ScMn2 (Cmcm), (110) surface; r²SCAN; surface energy 1.57 J/m2
Na2SiAs2 (Ibam); HSE; calculated least direct gap 1.59 eV; calculated band gap with spin-orbit coupling 1.28 eV
AgGaSeS (Cc); HSE06+D3; calculated least direct gap 1.92 eV; calculated band gap with spin-orbit coupling 1.90 eV; density 5.37 g/cm³; energy above competing phases 3 meV/atom [lab value: AgGaSeS (alloy, I-42d): band gap 2.33 eV (nanostructure, UV-vis absorption edge extrapolation)]
spinel CdFe2O4, (100) slab; r2SCAN+U (remark: with the H2O split); adsorption energy of H2O on a metal or metalloid ion -1.21 eV; adsorption energy of H2O on a metal or metalloid ion less that of NH3 0.03 eV
θ-Al2O3 (C2/m); a search for hops corrected in HSE06 (with a learned potential, which alone relaxed some or all structures); migration barrier for interstitial H in all three directions, by HSE06 1.308 eV
CaS3 (P-421m); r²SCAN; formation energy -1.08 eV/atom
Cu2B2Se3S (C2); DD-RSH-CAM with spin-orbit coupling; calculated band gap 2.60 eV
Ag2BeSiSe4 (I-4); r²SCAN; electronic permittivity by r2SCAN 6.84
Ga4SnSb2Te (I-4); r2SCAN+rVV10; density 5.49 g/cm³; energy above competing phases 26 meV/atom; cohesive energy 3.12 eV/atom
Ce3GeTe2 (C2/m); r2SCAN+rVV10 (remark: the magnetic order is undecided); largest atomic moment 1.04 μB; magnetisation 0.00 T; size of the spin polarisation at Fermi level 0.00 %; lead of parallel spins over the best other order -1 meV per magnetic atom
BaSr4O5 (R-3m); r²SCAN; formation energy -2.93 eV/atom
BaCo2Nb2O8 (I41/acd); r2SCAN+U; shear modulus 35 GPa; Young's modulus 91 GPa